DFT results

crystal; symmetry; system; method; remark; result; measured
Hf3Si3N8; R3; -; PET-OMAD-S (machine-learned potential); -; "shear modulus (Hill average) 69.78 GPa; Young's modulus (Hill average) 181.7 GPa; elastic constant C11 214.1 GPa; elastic constant C12 105.8 GPa; elastic constant C13 98.78 GPa; elastic constant C33 380.8 GPa"; -
trigonal TiSSe; P3m1; cell parameters taken from HfSSe; optB88-vdW; -; "shear modulus (Hill average) 12.13 GPa; Young's modulus (Hill average) 29.38 GPa; elastic constant C11 74.14 GPa; elastic constant C12 23.62 GPa; elastic constant C13 0.66 GPa"; -
trigonal TiRhAl; P3m1; -; PBE; doubtful: differences from other cells or methods may come from unequal k-meshes, smearings or other settings; "shear modulus (Hill average) 44.36 GPa; Young's modulus (Hill average) 119.9 GPa; elastic constant C11 206.2 GPa; elastic constant C12 62.60 GPa; elastic constant C13 108.3 GPa; elastic constant C33 275.8 GPa"; -
orthorhombic Y2AlN3; Immm; -; PET-MAD-S 1.6 (machine-learned potential); -; "shear modulus (Hill average) 108.6 GPa; Young's modulus (Hill average) 268.5 GPa; Poisson's ratio (Hill average) 0.236; longitudinal speed of sound in a polycrystal 7.655 km/s; transverse speed of sound in a polycrystal 4.500 km/s; elastic Debye temperature 635.9 K"; -
tetragonal PdCu2O4; I4_1/a; -; PET-MAD-S 1.6 (machine-learned potential); -; "shear modulus (Hill average) 52.58 GPa; Young's modulus (Hill average) 140.2 GPa; elastic constant C11 255.5 GPa; elastic constant C12 102.9 GPa; elastic constant C13 74.30 GPa; elastic constant C33 251.9 GPa"; -
orthorhombic hafnium germanate; P2_12_12; -; MACE-MPA-0+D3(BJ) (machine-learned potential); -; "shear modulus (Hill average) 78.76 GPa; Young's modulus (Hill average) 207.4 GPa; Poisson's ratio (Hill average) 0.317; longitudinal speed of sound in a polycrystal 6.013 km/s; transverse speed of sound in a polycrystal 3.114 km/s; elastic Debye temperature 470.4 K"; -
monoclinic Sc4Ga3N7; C2/m; -; PET-OMat-S (machine-learned potential); -; "shear modulus (Hill average) 113.6 GPa; Young's modulus (Hill average) 283.3 GPa; Poisson's ratio (Hill average) 0.247; longitudinal speed of sound in a polycrystal 7.971 km/s; transverse speed of sound in a polycrystal 4.622 km/s; elastic Debye temperature 689.5 K"; -
monoclinic titanium trisulphide; P2_1/m; -; PET-OMat-S+D3(BJ) (machine-learned potential); -; "shear modulus (Hill average) 26.60 GPa; Young's modulus (Hill average) 66.74 GPa; Poisson's ratio (Hill average) 0.255"; -
orthorhombic ordered Si0.1Ge0.9; Imm2; -; PET-OMat-S (machine-learned potential); -; "shear modulus (Hill average) 44.49 GPa; Young's modulus (Hill average) 106.3 GPa; Poisson's ratio (Hill average) 0.195; Vickers hardness (empirical estimate) 6.717 GPa; longitudinal speed of sound in a polycrystal 4.938 km/s; transverse speed of sound in a polycrystal 3.041 km/s"; -
monoclinic B3AlAs2Bi2; Cm; -; PET-OMat-S (machine-learned potential); -; "shear modulus (Hill average) 45.44 GPa; Young's modulus (Hill average) 113.8 GPa; Poisson's ratio (Hill average) 0.252; longitudinal speed of sound in a polycrystal 4.559 km/s; transverse speed of sound in a polycrystal 2.625 km/s; elastic Debye temperature 321.1 K"; -
hexagonal Cs2Cd3N2Se; P6/mmm; -; MACE-MPA-0 (machine-learned potential); -; "shear modulus (Hill average) 4.76 GPa; Young's modulus (Hill average) 13.51 GPa; elastic constant C11 60.53 GPa; elastic constant C12 54.82 GPa; elastic constant C13 7.65 GPa; elastic constant C33 29.68 GPa"; -
low cristobalite (silicon(IV) oxide); -; -; non-SCC DFTB (tight binding); -; "shear modulus (Hill average) 43.00 GPa; Young's modulus (Hill average) 67.88 GPa; elastic constant C11 72.98 GPa; elastic constant C12 1.89 GPa; elastic constant C13 -8.88 GPa; elastic constant C33 39.41 GPa"; shear modulus 39.1 GPa (low cristobalite), Young's modulus 65.17 GPa (α-cristobalite, 298 K, isotropic aggregate average from single-crystal elastic constants), C11 59.4 GPa (single crystal, Brillouin scattering), C12 3.8 GPa (Brillouin scattering), C13 -4.4 GPa (single crystal, Brillouin scattering), C33 42.4 GPa (Brillouin scattering)
antifluorite dilithium oxide; -; -; PBE; -; "shear modulus (Hill average) 68.32 GPa; Young's modulus (Hill average) 159.8 GPa; elastic constant C11 203.1 GPa; elastic constant C12 19.31 GPa; elastic constant C44 55.94 GPa"; Young's modulus 140 GPa (ceramic), C11 202 GPa (300 K, inelastic neutron scattering), C12 25 GPa, C44 67 GPa
monoclinic ordered Si2.5Ge0.5P4; Cc; -; PET-MAD-S 1.6 (machine-learned potential); -; "shear modulus (Hill average) 36.19 GPa; Young's modulus (Hill average) 91.12 GPa; Poisson's ratio (Hill average) 0.259; longitudinal speed of sound in a polycrystal 6.521 km/s; transverse speed of sound in a polycrystal 3.720 km/s; elastic Debye temperature 446.9 K"; -
InGaAlP3; Imm2; on the lattice of InGaAlAs3; PET-OMat-S (machine-learned potential); -; "shear modulus (Hill average) 36.81 GPa; Young's modulus (Hill average) 83.81 GPa; Poisson's ratio (Hill average) 0.139; longitudinal speed of sound in a polycrystal 5.157 km/s; transverse speed of sound in a polycrystal 3.341 km/s; elastic Debye temperature 370.5 K"; -
tetragonal Pb2SbF; P4/mmm; -; SevenNet-0 (machine-learned potential); -; "shear modulus (Hill average) 12.33 GPa; Young's modulus (Hill average) 33.97 GPa; elastic constant C11 81.35 GPa; elastic constant C12 53.08 GPa; elastic constant C13 31.85 GPa; elastic constant C33 48.25 GPa"; -
RuCu2Co2; I4/mmm; -; MACE-MPA-0 (machine-learned potential); -; "shear modulus (Hill average) 73.42 GPa; Young's modulus (Hill average) 194.7 GPa; elastic constant C11 287.9 GPa; elastic constant C12 138.5 GPa; elastic constant C13 148.0 GPa; elastic constant C33 236.0 GPa"; -
FeCoPt2; Pmmm; -; SevenNet-0 (machine-learned potential); -; "shear modulus (Hill average) 66.76 GPa; Young's modulus (Hill average) 181.7 GPa; Poisson's ratio (Hill average) 0.361; longitudinal speed of sound in a polycrystal 4.449 km/s; transverse speed of sound in a polycrystal 2.075 km/s; elastic Debye temperature 292.0 K"; -
rhombohedral ordered Na0.5K0.5Ta0.5Nb0.5O3; R3; -; LDA; -; "shear modulus (Hill average) 71.99 GPa; Young's modulus (Hill average) 184.2 GPa; elastic constant C11 246.5 GPa; elastic constant C12 80.75 GPa; elastic constant C13 85.49 GPa"; -
cubic ordered AlSb0.25P0.75; P-43m; -; PBEsol; -; "shear modulus (Hill average) 40.45 GPa; Young's modulus (Hill average) 103.1 GPa; elastic constant C11 113.2 GPa; elastic constant C12 57.48 GPa; elastic constant C44 51.93 GPa"; -
orthorhombic In2GaP3; Imm2; -; PET-OMat-S (machine-learned potential); -; "shear modulus (Hill average) 34.98 GPa; Young's modulus (Hill average) 88.51 GPa; Poisson's ratio (Hill average) 0.265; Vickers hardness (empirical estimate) 5.283 GPa; longitudinal speed of sound in a polycrystal 4.965 km/s; transverse speed of sound in a polycrystal 2.807 km/s"; -
MgCd2Zn3O6; P3m1; -; PET-OMat-S (machine-learned potential); -; "shear modulus (Hill average) 33.67 GPa; Young's modulus (Hill average) 91.53 GPa; elastic constant C11 150.5 GPa; elastic constant C12 83.59 GPa; elastic constant C13 82.84 GPa; elastic constant C33 180.0 GPa"; -
monoclinic ordered Ta0.375Nb0.625N; Pm; -; PET-OMAD-S (machine-learned potential); -; "shear modulus (Hill average) 175.4 GPa; Young's modulus (Hill average) 440.9 GPa"; -
tetragonal K5Cd2As3; I4/mmm; -; PET-OMat-S (machine-learned potential); -; "shear modulus (Hill average) 12.09 GPa; Young's modulus (Hill average) 30.39 GPa; elastic constant C11 33.32 GPa; elastic constant C12 16.26 GPa; elastic constant C13 12.09 GPa; elastic constant C33 40.05 GPa"; -